crystal  space group  case  functional  remark  result  observed
HfWC2  P-3m1  -  PBE  -  average DOS within approximately ±0.2 eV of the Fermi level 0.418 states/eV per atom; Fermi-surface average of vF 3.934 10⁵ m/s  -
KCuP  P6_3/mmc, hexagonal  -  rSCAN  -  average DOS within approximately ±0.2 eV of the Fermi level 0.618 states/eV per atom  -
fluorite-type PtAl2  -  biaxially strained by +0.8% in the (110) plane  r2SCAN  -  average DOS within approximately ±0.2 eV of the Fermi level 0.377 states/eV per atom; Fermi-surface average of vF 10.30 10⁵ m/s; directionally averaged bare plasma frequency 8.151 eV; directionally averaged resistivity–mean free path product 8.197 10⁻¹⁶ Ω m²; E(ε) − E(0) 1.328 meV/atom; average of the two in-plane principal stresses (tension taken as positive) 1.483 GPa  -
SrZn2Sb2  P-3m1  +3% biaxial strain in the (0001) plane  PBEsol  doubtful  average DOS within approximately ±0.2 eV of the Fermi level 0.073 states/eV per atom  -
δ′-NbN  -  biaxially strained by -2% in the (0001) plane  PBE  -  average DOS within approximately ±0.2 eV of the Fermi level 0.181 states/eV per atom; Fermi-surface average of vF 4.527 10⁵ m/s; E(ε) − E(0) 19.99 meV/atom; average of the two in-plane principal stresses (tension taken as positive) -15.33 GPa  -
TiCu2Al  Fm-3m  -  r2SCAN  -  average DOS within approximately ±0.2 eV of the Fermi level 0.409 states/eV per atom; Fermi-surface average of vF 5.162 10⁵ m/s  -
rock-salt ScN  -  under 2 GPa  LDA  -  average DOS within approximately ±0.2 eV of the Fermi level 0.037 states/eV per atom  -
NbRu2Ti  Fm-3m, cubic  -  WC  doubtful  average DOS within approximately ±0.2 eV of the Fermi level 0.956 states/eV per atom  -
antifluorite Mg2Sn  -  under 1 GPa  revPBE  doubtful  average DOS within approximately ±0.2 eV of the Fermi level 0.070 states/eV per atom  -
hexagonal close-packed Ti  -  biaxially strained by -0.8% in the (0001) plane  PBEsol  -  average DOS within approximately ±0.2 eV of the Fermi level 1.058 states/eV per atom; Fermi-surface average of vF 2.595 10⁵ m/s; directionally averaged bare plasma frequency 3.916 eV; ab-plane unscreened plasma frequency 3.845 eV; Drude plasma frequency for light polarized along c 4.054 eV; directionally averaged resistivity–mean free path product 11.43 10⁻¹⁶ Ω m²  unstrained Ti (P63/mmc): plasma energy 2.52 eV (Drude fit by eye to infrared optical constants)
Ag  -  biaxially strained by -1.5% in the (001) plane  WC  -  average DOS within approximately ±0.2 eV of the Fermi level 0.262 states/eV per atom; Fermi-surface average of vF 14.16 10⁵ m/s; directionally averaged bare plasma frequency 9.237 eV; ab-plane unscreened plasma frequency 9.234 eV; Drude plasma frequency for light polarized along c 9.243 eV; directionally averaged resistivity–mean free path product 8.336 10⁻¹⁶ Ω m²  unstrained Ag (Fm-3m): plasma energy 9 eV, plasma energy 9.1 eV (Drude, interband term separate), plasma energy 9 eV (approximate, Drude plasma energy)
PdHg2  P4/mmm  -  LDA  -  average DOS within approximately ±0.2 eV of the Fermi level 0.402 states/eV per atom; Fermi-surface average of vF 7.842 10⁵ m/s; polycrystalline shear modulus in the Voigt-Reuss-Hill approximation 29.20 GPa; Young's modulus (Voigt–Reuss–Hill average) 79.95 GPa; stiffness matrix element C11 161.2 GPa; stiffness matrix element C12 34.77 GPa  -
rock-salt HfN  Fm-3m  -  r2SCAN  -  average DOS within approximately ±0.2 eV of the Fermi level 0.298 states/eV per atom; Fermi-surface average of vF 11.13 10⁵ m/s; directionally averaged bare plasma frequency 9.318 eV; directionally averaged resistivity–mean free path product 6.614 10⁻¹⁶ Ω m²  HfN (Fm-3m): plasma energy 7.3 eV (film, 295 K, Drude-Lorentz fit to published optical spectra)
ZrNbCN  P3m1  -  r2SCAN  -  average DOS within approximately ±0.2 eV of the Fermi level 0.176 states/eV per atom; Fermi-surface average of vF 4.830 10⁵ m/s  -
ScIrSi3  I4mm  -  PBEsol  -  average DOS within approximately ±0.2 eV of the Fermi level 0.312 states/eV per atom; polycrystalline shear modulus in the Voigt-Reuss-Hill approximation 42.07 GPa; Young's modulus (Voigt–Reuss–Hill average) 114.6 GPa; stiffness matrix element C11 177.9 GPa; stiffness matrix element C12 101.7 GPa; stiffness matrix element C13 113.8 GPa  -
Al  -  -  PBEsol  -  average DOS within approximately ±0.2 eV of the Fermi level 0.403 states/eV per atom; Fermi-surface average of vF 14.14 10⁵ m/s; directionally averaged bare plasma frequency 12.42 eV; directionally averaged resistivity–mean free path product 5.020 10⁻¹⁶ Ω m²  plasma energy 14.76 eV (Drude fit to measurements, epsilon infinity taken as 1), product of resistivity and mean free path 7.6 10⁻¹⁶ Ω m² (single crystal, by Fuchs' model, residual resistivity against thickness)
ZrWSi  P3m1  -  WC  -  average DOS within approximately ±0.2 eV of the Fermi level 0.545 states/eV per atom; Fermi-surface average of vF 4.067 10⁵ m/s  -
RbIn  Fd-3m, cubic  -  r2SCAN  doubtful  average DOS within approximately ±0.2 eV of the Fermi level 0.129 states/eV per atom  -
CsCl-type MgPd  Pm-3m  -  LDA  doubtful: the k-mesh, or the interpolation on it, may be too coarse  average DOS within approximately ±0.2 eV of the Fermi level 0.444 states/eV per atom; Fermi-surface average of vF 7.775 10⁵ m/s  -
ZnSe  P6_3/mmc, hexagonal  -  r²SCAN+D3(BJ)  doubtful  average DOS within approximately ±0.2 eV of the Fermi level 0.034 states/eV per atom  -
CsCl-type CoAl  -  biaxially strained by +0.8% in the (001) plane  PBEsol  -  average DOS within approximately ±0.2 eV of the Fermi level 0.434 states/eV per atom; Fermi-surface average of vF 3.157 10⁵ m/s; directionally averaged bare plasma frequency 3.985 eV; ab-plane unscreened plasma frequency 4.008 eV; Drude plasma frequency for light polarized along c 3.938 eV; directionally averaged resistivity–mean free path product 17.05 10⁻¹⁶ Ω m²  -
NaTiSe2  R-3m, rhombohedral  at the lattice parameters of NaTiS2  PBEsol  -  average DOS within approximately ±0.2 eV of the Fermi level 0.537 states/eV per atom; Fermi-surface average of vF 3.563 10⁵ m/s  -
Zr2VCN2  P-3m1  -  PBE  doubtful  average DOS within approximately ±0.2 eV of the Fermi level 0.455 states/eV per atom  -
TaW3  Pm-3m, cubic  at the lattice parameters of TaCo3  AM05  -  average DOS within approximately ±0.2 eV of the Fermi level 0.982 states/eV per atom; Fermi-surface average of vF 4.953 10⁵ m/s  -